Simulation summary

LaY2Sc3O9 in Cm
functional: GGA-PBEsol
remark: doubtful
hole mass (harmonic mean over directions): 4.965 m_e

Ta2CrRu in P4/mmm, tetragonal
functional: HISS
density of states within about 0.2 eV of the Fermi level: 0.172 states/eV per atom
mean Fermi velocity: 6.196 10⁵ m/s
shear modulus (Hill average): 141.9 GPa
Young's modulus (Hill average): 363.6 GPa
elastic constant C11: 551.0 GPa
elastic constant C12: 139.4 GPa

CoInGe in P4/nmm, tetragonal
functional: r²SCAN
net moment: 0.24 μB/atom

Co6In2SnSb in P-6m2
functional: PET-OMat-S (machine-learned potential)
shear modulus (Hill average): 42.84 GPa
Young's modulus (Hill average): 114.9 GPa
elastic constant C11: 176.8 GPa
elastic constant C12: 115.2 GPa
elastic constant C13: 67.80 GPa
elastic constant C33: 229.5 GPa

C6H8N2O2 in P21/c, monoclinic, at 8 GPa
functional: r²SCAN+rVV10
hole mass (harmonic mean over directions): 1.702 m_e

Ta4Ir5Sb5 in I-4, tetragonal
functional: revM11
calculated smallest direct gap: 6.494 eV

TlSe-type InGaSe2 in I4/mcm, at 2 GPa
functional: r²SCAN
lattice constant a: 7.928 Å
lattice constant c: 6.258 Å
density: 5.783 g/cm³
mean distance to the nearest neighbour: 2.598 Å
shortest distance from Se to its first shell of neighbours: 2.421 Å
longest distance from Se to its first shell of neighbours: 2.421 Å
measured: InGaSe2 (I4/mcm) at ambient pressure: a = 8.051, c = 6.317 Å (X-ray diffraction)

Be3CdS4 in P-43m, cubic
functional: GGA-PBEsol
calculated smallest direct gap: 3.083 eV

In2BiSbO8 in Immm, orthorhombic
functional: r²SCAN
shear modulus (Hill average): 71.88 GPa
Young's modulus (Hill average): 189.2 GPa
Poisson's ratio (Hill average): 0.317
longitudinal speed of sound in a polycrystal: 6.012 km/s
transverse speed of sound in a polycrystal: 3.115 km/s

PdCrSe4 in P2/m, monoclinic
functional: PBEsol+DMFT
largest lasting moment of a d shell in the paramagnet: 3.036 μB
largest instantaneous moment of a d shell: 3.302 μB

Co4PdCu in P-6, hexagonal, with the lattice vectors of Co4NiCu
functional: r²SCAN+SOC
density of states within about 0.2 eV of the Fermi level: 0.675 states/eV per atom
largest spin moment on one atom: 1.870 μB
largest orbital moment on one atom, in size: 0.065 μB

VMo5Si2 in P-4m2, tetragonal
functional: TM
volume: 14.2 Å³/atom